{"formula": "ScFePd6", "sg": "Fm-3m", "xc": "r²SCAN", "plasma frequency [eV]": 4.51, "rms Fermi velocity [×10⁵ m/s]": 5.04, "resistivity times mean free path [×10⁻¹⁶ Ω m²]": 14.5, "spin polarisation of current [%]": 35}
{"formula": "Hf3Nb2Ge3", "sg": "P63/mcm", "xc": "r²SCAN", "formation energy [eV per atom]": -0.73}
{"formula": "monoclinic InZnRbAs2", "sg": "#12", "xc": "r2SCAN+rVV10", "formation energy [eV per atom]": -0.46}
{"formula": "tetragonal Ni4Ti5P4", "sg": "#87", "xc": "r²SCAN", "nearest neighbours (Ni–P) [Å]": 2.23, "nearest neighbours (Ti–P) [Å]": 2.52}
{"formula": "tetragonal Ga3AgY", "sg": "#119", "xc": "r²SCAN", "unscreened plasma energy of free electrons [eV]": 4.35, "least unscreened plasma energy over polarisations [eV]": 3.39, "lowest plasmon [eV]": 13.96, "sunlight absorbed by an opaque piece [%]": 41, "daylight through a 10 nm film [%]": 20, "width of hyperbolic range [eV]": 0.00}
{"formula": "rhombohedral PuAgLi2Cl6", "sg": "#146", "xc": "r2SCAN+U", "band centre from the valence band top (filled shells, Cl 3p) [eV]": -2.86}
{"formula": "Ba2In4Ga3Bi", "sg": "P-4m2", "xc": "r²SCAN", "interband ε2 (3 eV)": 15, "interband ε2 (5 eV)": 4.8}
{"formula": "BaRuZn2In", "sg": "P4/mmm", "xc": "r²SCAN", "electrons per atom (filled shells, In 5s)": 1.5, "band centre from the Fermi level (filled shells, In 5s) [eV]": -5.30, "electrons per atom (filled shells, In 5p)": 2.6, "band centre from the Fermi level (filled shells, In 5p) [eV]": -2.00}
{"formula": "cubic AlZnPdRu", "sg": "#216", "xc": "r²SCAN", "calculated band gap [eV]": 0.00}
{"formula": "triclinic C6H10INO2", "sg": "#2", "experiment": "volume 10.57 Å³/atom (293 K, diffraction)", "xc": "r2SCAN+rVV10", "volume [Å³ per atom]": 9.8}
{"formula": "triclinic C16H10Cl4O6Zn", "sg": "#2", "xc": "r2SCAN+rVV10 shifted to the HSE06 gap", "onset of direct absorption at 1 per μm [eV]": 4.56, "calculated onset above band gap [eV]": 0.28, "onset of direct absorption at 10 per μm [eV]": 4.74, "direct absorption at 589 nm [per μm]": 0.00, "efficiency of an ideal solar cell 0.5 μm thick by direct absorption [%]": 0.0}
{"formula": "monoclinic C12H17NO4S", "sg": "#4", "xc": "r2SCAN+rVV10", "electron mass (along a) [m_e]": 3.2, "electron mass (along b) [m_e]": 11, "electron mass (normal to the ab plane) [m_e]": 17}